Calculations on Pd substituting for Ru (next to 3 Al, 1 Co, 7 Cu and 3 Ru) in Ru2CoCu4Al (space group R3m) (1 in 8) with r2SCAN+rVV10 yield a density of electronic states g(E) within roughly 0.4 eV on either side of the Fermi level of 0.497 states/eV per atom, a spin polarisation of the electronic states near the Fermi level of -10.69 %, a net spin magnetisation per cell of 12.95 μB and a maximum atom-resolved spin moment of 2.105 μB.

With GAM, we obtain for the (010) face of Cu2ZnSnSeTe3 (space group No. 8) (12.7 Å thick) (remark: doubtful: it includes the strain energy of another functional's geometry) a surface energy of 0.37 J/m2.

Calculations on the (100) surface of MgHgS2 (space group Pna21) (3.5 Å film) with vdW-DF2 yield an EA of 3.56 eV.

With PBEsol+D3(BJ), we obtain for the (100) face of AgCu2Al (space group No. 59) (12.9 Å thick) (remark: doubtful: it includes the strain energy of another functional's geometry) a surface energy of 2.17 J/m2.

Calculations on a neutral interstitial C atom (C_i) in SrAg3Ga2 (space group No. 2) (24-atom supercell) with vdW-DF-cx yield a density of electronic states g(E) within roughly 0.4 eV on either side of the Fermi level of 0.414 states/eV per atom.

With r2SCAN+rVV10, we obtain for a neutral Se-on-Mo antisite (site 1 of 3) in WMo3S4Se4 (space group Pmm2) (24-atom cell, from the pure elements) a ΔE_f of 6.16 eV.

With rVV10, we obtain for Ni4Br5Cl3 (space group No. 1) a bulk elastic modulus of 24 GPa.

With DFT (r2SCAN), we obtain for Zr3CoNi2Al3 (space group No. 189) an atomic volume of 15.8 A^3/atom.

Calculations on a neutral La vacancy in La2Ir2Pt2P3 (space group I-4m2) (36-atom cell) with HSE12 yield a density of electronic states g(E) within roughly 0.4 eV on either side of the Fermi level of 0.184 states/eV per atom.

Calculations on Nb substituting for Rh (Nb_Rh) in PdRhSe3 (space group No. 148) (1 of 6 replaced) with PET-OMAD-S (machine-learned potential) yield a substitutional energy of -0.32 eV.

Calculations on As substituting for Al (As_Al) (site 1 of 2) in D022 NbAl3 (1 of 27 replaced) with DFT (r2SCAN) yield an a-axis length of 3.828 Å, a c lattice constant of 8.616 Å, an average distance from the dopant site to its 12 nearest neighbors of 2.829 Å and a relative change in volume per atom of 0.100 %.

With sX-LDA, we obtain for Ag substituting for Ca in a sheet of CaMgSbI (1 in 8) (remark: doubtful) a WF of 6.47 eV.

Calculations on a neutral vacant Au site (Va_Au) in Mg4RhPd2Au (space group No. 166) (32 atoms per supercell, pure elements as reference) with DFT-PBEsol yield a ΔE_f of 1.37 eV.

With DFT (r2SCAN), we obtain for NbNi4 (space group No. 74) a density of electronic states g(E) within roughly 0.2 eV on either side of the Fermi level of 0.500 states/eV per atom.

Calculations on the (100) face of ScAg8 (space group No. 139) (8.6 Å thick) with optB88-vdW (remark: doubtful) yield a density of electronic states g(E) within roughly 0.2 eV on either side of the Fermi level of 0.559 states/eV per atom.

Calculations on Pt4NiAl2Co3 (space group Amm2) with DFT (r2SCAN) yield an average distance between Co and its 14 nearest neighbours of 2.795 Å.

Calculations on neutral Nb on the Ta site (Nb_Ta) (next to 8 Ta) in Ta6NbMo (space group No. 65) (32-atom supercell) with r2SCAN+SOC yield a density of electronic states g(E) within roughly 0.4 eV on either side of the Fermi level of 1.211 states/eV per atom.

With DFT-PBEsol, we obtain for a neutral vacant Si site (Va_Si) (site 7 of 7) in Si7C5 (space group No. 6) (24-atom supercell, C-rich conditions) a ΔE_f of 1.82 eV.

With r2SCAN+rVV10, we obtain for Ag5Cu4 (space group No. 12) a density of electronic states g(E) within roughly 0.4 eV on either side of the Fermi level of 0.287 states/eV per atom.

Calculations on Rh substituting for Fe (next to 4 Fe and 4 Ge) in Fe2CoGe (space group F-43m) (1 in 16) with DFT-PBEsol yield a density of electronic states g(E) within roughly 0.4 eV on either side of the Fermi level of 0.628 states/eV per atom, a spin polarisation of the electronic states near the Fermi level of -9.29 %, a net spin magnetisation per cell of 40.55 μB and a maximum atom-resolved spin moment of 2.713 μB.

Calculations on PdAu4Ag3 (space group No. 139) with DFT-PBEsol yield a density of electronic states g(E) within roughly 0.2 eV on either side of the Fermi level of 0.307 states/eV per atom, a Voigt–Reuss–Hill shear modulus of 36.06 GPa, an E_Hill of 100.5 GPa, a second-order elastic constant C11 of 184.4 GPa, a second-order elastic constant C12 of 140.0 GPa and a second-order elastic constant C13 of 144.5 GPa.

With HSEsol, we obtain for Cu substituting for Ca (Cu_Ca) in ilmenite-type CaSnO3 (1 of 8 replaced) (remark: doubtful) a theoretical widest DOS gap near the Fermi level E_F of 2.762 eV. Measurements on undoped CaSnO3 (R-3) find a band gap of 4.4 eV (powder, optical absorption).

With r2SCAN+SOC, we obtain for the (10-10) surface of Mg3Y3Zn2Al (space group P-62m) (19.7 Å film) a density of electronic states g(E) within roughly 0.2 eV on either side of the Fermi level of 0.706 states/eV per atom.

Calculations on Hf2NiAsP (space group No. 194) with hybrid DFT (HSE06) (remark: doubtful: it includes the strain energy of another functional's geometry) yield an enthalpy of formation of -1.20 eV per atom.

With MS-PBEl, we obtain for the (010) face of LiSnBr3 (space group No. 11) (4.3 Å thick) a theoretical minimum vertical band gap of 3.699 eV.

With DFT (r2SCAN), we obtain for the (10-10) face of SrPt3Si2 (space group No. 194) (7.2 Å thick) a WF of 4.37 eV.

With hybrid DFT (HSE06), we obtain for the (110) surface of Ti2MoSb (space group P4/mmm) (7.2 Å film) a theoretical energy band gap of 0.00 eV.

Calculations on W substituting for Hf (18-fold site) in Hf2Ni12P7 (space group P-6) (1 in 4) with DFT (r2SCAN) yield a substitutional energy of 3.49 eV.

Calculations on Mg2Cu2HfSiO8 (space group No. 12) with DFT-PBEsol (remark: doubtful: the cell and its end members may not have kept one structure) yield an energy relative to the composition-weighted average of MgCuHfO4 and MgCuSiO4 in their Imma forms of 36.03 meV atom⁻¹.

Calculations on the (110) face of VW (space group No. 129) (8.7 Å thick) with rev-vdW-DF2 yield a density of electronic states g(E) within roughly 0.2 eV on either side of the Fermi level of 0.964 states/eV per atom.

Calculations on Ca4CdAg3 (space group No. 229) with DFT (r2SCAN) yield an enthalpy of formation of -0.29 eV per atom.

Calculations on the (110) face of MgHN (space group No. 40) (5.3 Å thick) with rev-vdW-DF2 yield a theoretical energy band gap of 1.64 eV.